{"compound": "TiPtRu₂", "space_group": "P4/mmm, #123", "method": "DFT-HSE06", "volume [Å^3/atom]": 14.1}
{"compound": "Ga₂Al₂Te₅S", "space_group": "Cm, #8", "method": "DFT (LDA)", "remark": "doubtful: this method may have relaxed the cell to another structure than the given one", "E_f [eV atom⁻¹]": -0.43}
{"compound": "AgRhGeS4", "space_group": "Imma", "method": "DFT-HSE06", "calculated band-gap energy [eV]": 1.56}
{"compound": "WMn₂", "space_group": "Fd3̄m, #227", "method": "optB86b-vdW", "density of electronic states g(E) within roughly 0.2 eV on either side of the Fermi level [states/eV per atom]": 1.217}
{"compound": "CaCuPtSi₂", "space_group": "I4̄m2, #119", "system": "+1.2% isotropic strain within the (001) plane", "method": "HSEsol", "volume [Å^3/atom]": 16.7}
{"compound": "B₂NP", "space_group": "P4̄m2, #115", "system": "-1% [001] uniaxial strain", "method": "HSE03", "calculated band-gap energy [eV]": 1.11}
{"compound": "Nb₃IrNi₂", "space_group": "P4/mmm, #123", "method": "PET-OMat-S (machine-learned potential)", "volume [Å^3/atom]": 15.1}
{"compound": "Li₂HgSiS₂Se₂", "space_group": "Fmm2, #42", "method": "HISS+SOC", "volume [Å^3/atom]": 21.9}
{"compound": "TiPdCuAu", "space_group": "I4̄m2, #119", "method": "SevenNet-0 (machine-learned potential)", "volume [Å^3/atom]": 15.3}
{"compound": "ordered ZnTe₀.₇₅Se₀.₂₅", "space_group": "Amm2, #38", "method": "PET-OMAD-S (machine-learned potential)", "remark": "doubtful: the cell is unstable against strain in DFT", "isotropic shear modulus μ (Hill approximation) [GPa]": 11.00, "isotropic Young's modulus in the Voigt–Reuss–Hill (VRH) scheme [GPa]": 30.61, "Poisson's ratio (Voigt–Reuss–Hill average)": 0.391, "longitudinal wave velocity of the polycrystalline aggregate [km/s]": 3.385, "polycrystalline shear wave velocity [km/s]": 1.432, "Debye temperature derived from elastic moduli [K]": 158.8}
{"compound": "MgTaPt₂", "space_group": "P4/mmm, #123", "method": "DFT-PBEsol", "lowest ω_opt(Γ) (< 0 if imaginary) [cm-1]": 90.53, "e-ph resistivity at 300 K (I ∥ ab) [uOhm cm]": 10.05, "c-axis ρ_e-ph at 300 K [uOhm cm]": 7.339, "λ": 0.247, "conduction-electron mean free path at 300 K [nm]": 17.15}
{"compound": "LuAg₂GaS₄", "space_group": "I4̄, #82", "method": "MVS", "calculated lowest direct band-gap energy E_dir [eV]": 2.587}
{"compound": "Mg₂Nb₂Se₇", "space_group": "C2/m, #12", "method": "DFT-HSE06", "D_calc [g/cc]": 4.161, "mean nearest-neighbor separation [angstrom]": 2.480, "a-axis length [angstrom]": 8.017, "unit cell dimension b [angstrom]": 11.82, "unit-cell edge length c [angstrom]": 6.671, "cell angle beta (conventional cell) [degrees]": 96.42}
{"compound": "BaSrMg4", "space_group": "Imm2", "method": "PET-OMat-S (machine-learned potential)", "lowest ω_opt(Γ) (< 0 if imaginary) [cm-1]": 60.60}
{"compound": "ScAgSSe", "space_group": "Cm", "system": "-3% biaxial strain in the (010) plane, other dimensions held", "method": "PBE0", "calculated band-gap energy [eV]": 2.09}
{"compound": "silicon carbide", "space_group": "P4₂/mnm, #136", "system": "+0.8% isotropic strain within the (001) plane", "method": "PBEsol on HSE06 bands + spin-orbit coupling", "spherically averaged electron mobility μ_n (300 K) [cm2/V·s]": 1504, "average in-plane electron mobility at 300 K (strain plane) [cm2/V·s]": 1672, "expt.": "unstrained SiC (α, 6H, P63mc): electron mobility = 400 cm²/(V s) (298 K)"}
{"compound": "Pb4Cd2S3Se3", "space_group": "C2/m", "method": "DFT-PBEsol", "lowest ω_opt(Γ) (< 0 if imaginary) [cm-1]": -34.68}
{"compound": "diiron arsenide", "space_group": "P4/nmm, #129", "method": "r²SCAN+SOC", "density of electronic states g(E) within roughly 0.4 eV on either side of the Fermi level [states/eV per atom]": 0.581, "largest local magnetic moment (spin contribution) [Bohr magnetons]": 2.923, "magnitude of the largest atomic orbital magnetic moment [Bohr magnetons]": 0.059, "expt.": "ordered moment = 2.05 μB (Cu2Sb type, for Fe, M(II) site)"}
{"compound": "Ag5Al", "space_group": "P4/mmm", "method": "HISS", "lowest ω_opt(Γ) (< 0 if imaginary) [cm-1]": 58.80}
{"compound": "CsCoS₂", "space_group": "Immm, #71", "system": "-3.6% [001] uniaxial strain", "method": "TM", "calculated band-gap energy [eV]": 0.00}
{"compound": "ZrCuGe", "space_group": "P4/nmm", "method": "DFT-PBEsol", "product of resistivity and electron mean free path in the ab plane [10⁻¹⁶ Ω m²]": 14.14, "ρλ along the c-axis [10⁻¹⁶ Ω m²]": 14.85, "Poisson's ratio (Voigt–Reuss–Hill average)": 0.262, "longitudinal wave velocity of the polycrystalline aggregate [km/s]": 5.743, "polycrystalline shear wave velocity [km/s]": 3.260, "Debye temperature derived from elastic moduli [K]": 429.0}
{"compound": "Ba₂CaB₂Se₄S₂", "space_group": "P1̄, #2", "method": "SevenNet-l3i5+D3(BJ) (machine-learned potential)", "volume [Å^3/atom]": 25.8}
{"compound": "MnCo7", "space_group": "Fm-3m", "method": "MEAM (force field)", "volume [Å^3/atom]": 11.1}
{"compound": "ordered Sn₀.₅Si₀.₅O₂", "space_group": "I4̄, #82", "system": "ε_biax = +4.5% in the (001) plane, all other strains zero", "method": "PBEsol+D3(BJ)", "calculated lowest direct band-gap energy E_dir [eV]": 3.533}
{"compound": "ordered Sn₀.₆Ge₀.₄Se₂", "space_group": "P3̄m1, #164", "method": "SOGGA", "remark": "doubtful: it includes the strain energy of another functional's geometry", "E_f [eV atom⁻¹]": -0.23}
{"compound": "YAuNiGe₂", "space_group": "I4̄m2, #119", "method": "DFT-PBEsol", "lowest ω_opt(Γ) (< 0 if imaginary) [cm-1]": 44.81, "e-ph resistivity at 300 K (I ∥ ab) [uOhm cm]": 29.67, "c-axis ρ_e-ph at 300 K [uOhm cm]": 13.11, "λ": 0.440, "conduction-electron mean free path at 300 K [nm]": 6.733}
{"compound": "Li₂PtGa", "space_group": "F4̄3m, #216", "method": "HISS", "density of electronic states g(E) within roughly 0.2 eV on either side of the Fermi level [states/eV per atom]": 0.278, "average v_F [10⁵ m/s]": 10.76}
{"compound": "CaGaAlS₄", "space_group": "Cmcm, #63", "method": "mTASK", "calculated lowest direct band-gap energy E_dir [eV]": 3.361}
{"compound": "Ru₃As₁₀P₂", "space_group": "P1̄, #2", "method": "DFT-HSE06", "calculated band-gap energy [eV]": 1.22}
{"compound": "BaCaPt₂N₂", "space_group": "P4̄m2, #115", "method": "r²SCAN+SOC", "volume [Å^3/atom]": 18.8}
{"compound": "wurtzite cadmium telluride", "system": "+3% isotropic strain within the (112̄0) plane", "method": "PBEsol+D3(BJ)", "volume [Å^3/atom]": 34.1, "expt.": "unstrained CdTe (F-43m): volume = 34.01 Å³/atom (diffraction)"}
{"compound": "SrAsH", "space_group": "R3m, #160", "system": "keeping the SrPH lattice", "method": "B3PW91", "calculated band-gap energy [eV]": 1.61}